DFT results

Q: What does optB88-vdW give for GaAlN2 (space group Cm) (Cm order with 56% unlike pairs)?
A: The calculated band gap Eg is 3.03 eV.

Q: What does PBE give for AgFeO2 (space group Cmcm) (+1% uniaxial strain along [100])?
A: The magnetic moment per atom is 0.00 Bohr magnetons per atom.

Q: What does optB88-vdW give for orthorhombic Ge3Hf3N8 (space group Imm2)?
A: The cell volume per atom is 12.4 Å³/atom.

Task: estimate the PBEsol result for La2AlGaSe6 (space group P4/mmm).
Answer: calculated band gap Eg 0.00 eV

Q: What does PBE give for rhombohedral In2GaLaO6 (space group R3)?
A: The formation enthalpy is -2.03 eV atom⁻¹.

Task: estimate the rev-vdW-DF2 result for hexagonal WSeTe (space group P-6m2).
Answer: unit-cell parameter a 3.415 Å, length of lattice vector c 13.62 Å, ρ 9.428 g/cm^3, average distance from each atom to its closest neighbor 2.644 Å, minimum first-shell coordination distance d_min of Se 2.570 Å and longest Se bond length in the first coordination shell 2.570 Å

Q: What does PBEsol give for rhombohedral PtLiF6 (space group R-3)?
A: The cell volume per atom is 12.2 Å³/atom.

Q: What does PBEsol give for WPO5 (space group Pnma) (+2% uniaxial strain along [010])?
A: The E_strain is 2.530 meV per atom and the uniaxial stress (tension positive) is 3.080 GPa.

Task: estimate the MACE-MPA-0 (machine-learned potential) result for trigonal Ga2AsBi (space group P3m1).
Answer: bulk elastic modulus 42 GPa

Q: What does PBEsol give for Li2TaNbO6 (space group R-3) (+2.4% biaxial strain in the (0001) plane)?
A: The perpendicular strain ε⊥ along the (0001) normal is -1.679 %.

Q: What does LDA give for monoclinic H2CdSnO4 (space group Pm) (remark: doubtful)?
A: The orientationally averaged effective hole mass (harmonic average) is 1.619 m_e.

Q: What does PBE give for orthorhombic SnZrPb2O6 (space group Pmm2)?
A: The calculated band gap Eg is 2.18 eV.

Task: estimate the PBEsol result for zinc-blende InP (+1% uniaxial strain along [111]).
Answer: unit-cell parameter a 5.890 Å, ρ 4.740 g/cm^3, average distance from each atom to its closest neighbor 2.548 Å, minimum first-shell coordination distance d_min of P 2.548 Å, longest P bond length in the first coordination shell 2.557 Å and mean strain normal to the load axis -0.226 %
Experimentally, unstrained InP (F-43m) has a density of 4.787 g/cm³ (300 K). Experimentally, unstrained InP (cubic, F-43m) has a = 5.87 Å (single crystal).

Q: What does PBE give for tetragonal Si2Bi2O (space group I4/mmm)?
A: The formation enthalpy is -0.30 eV atom⁻¹.

Task: estimate the MACE-MPA-0 (machine-learned potential) result for monoclinic PdCo2IrSi4 (space group Pm) (remark: without LO-TO splitting).
Answer: highest Γ-point phonon frequency 384 cm^-1

Task: estimate the PBE result for rhombohedral Zn2SSe (space group R3m).
Answer: ε(0) 10.2

Q: What does PET-OMAD-S+D3(BJ) (machine-learned potential) give for triclinic Hf3Se2S4 (space group P-1) (remark: without LO-TO splitting)?
A: The highest Γ-point phonon frequency is 318 cm^-1.

Q: What does r2SCAN give for CsCl-type ZrCu?
A: The electronic DOS in a window of about ±0.2 eV centered on the Fermi energy is 1.386 states/eV per atom and the mean carrier speed at the Fermi energy is 2.923 10⁵ m/s.

Task: estimate the PBE result for monoclinic CoHo2Si2 (space group C2/m).
Answer: cell volume per atom 18.5 Å³/atom

Q: What does PBE+D3(BJ) give for hexagonal ReMo3S8 (space group P-6m2) (-4.5% uniaxial strain along [1-100])?
A: The unit-cell parameter a is 3.047 Å, the length of lattice vector c is 24.23 Å, the ρ is 6.065 g/cm^3, the average distance from each atom to its closest neighbor is 2.370 Å, the minimum first-shell coordination distance d_min of S is 2.365 Å and the longest S bond length in the first coordination shell is 2.412 Å.

Q: What does PBE+D3(BJ) give for W2MoS4Se2 (space group Cm)?
A: The calculated Eg^dir is 1.524 eV.

Q: What does PBE+D3(BJ) give for rhombohedral MoWS4 (space group R3m) (+3% uniaxial strain along [1-100])?
A: The cell volume per atom is 17.6 Å³/atom.

Task: estimate the LDA result for trigonal LuLaO3 (space group P3m1) (+2% biaxial strain in the (0001) plane).
Answer: calculated Eg^dir 4.267 eV
Experiment gives LuLaO3 (Pnma) an optical gap of 5.6 eV (at an unstated temperature, on a single crystal).

Task: estimate the PBE result for wurtzite ZnSe (space group P63mc).
Answer: cell volume per atom 23.6 Å³/atom
In the lab, it shows a volume of 22.39 Å³/atom (diffraction).

Q: What does LDA give for VN (space group P63/mmc)?
A: The formation enthalpy is -1.57 eV atom⁻¹.
Measurements on VN (Fm-3m) find a formation enthalpy of -52 kcal/mol (298 K).

Q: What does PBEsol give for rhombohedral Al2PAs (space group R3m) (+0.5% biaxial strain in the (0001) plane)?
A: The cell volume per atom is 21.8 Å³/atom.

Q: What does PBE give for rhombohedral TiZnCO (space group R3m) (+1.5% biaxial strain in the (10-10) plane, other dimensions held) (remark: without LO-TO splitting)?
A: The highest Γ-point phonon frequency is 725 cm^-1.

Task: estimate the WC result for cubic CoVSi (space group F-43m) (-1% biaxial strain in the (001) plane).
Answer: orientationally averaged effective hole mass (harmonic average) 0.657 m_e

Q: What does PET-OMat-S (machine-learned potential) give for trigonal RhRu5 (space group P-3m1) (-1.2% biaxial strain in the (0001) plane)?
A: The E_strain is 7.637 meV per atom and the mean in-plane stress (negative in compression) is -7.537 GPa.

Task: estimate the r2SCAN result for rock-salt BaSe (space group Fm-3m).
Answer: mean clamped-ion dielectric constant 4.752, n∞ (orientational average) 2.180 and linear birefringence (e-ray index minus o-ray index) 0.000
Experiment gives it an electronic permittivity of 4.97 (rock-salt) and a refractive index of 2.268 (B1, at 589 nm).

Task: estimate the PET-OMat-S (machine-learned potential) result for monoclinic Ni4GeSi3 (space group Pm) (+2.4% biaxial strain in the (001) plane).
Answer: E_strain 9.612 meV per atom and mean in-plane stress (negative in compression) 4.911 GPa

Task: estimate the GFN1-xTB (tight binding) result for rhombohedral PtCo3Si4 (space group R3).
Answer: cell volume per atom 12.6 Å³/atom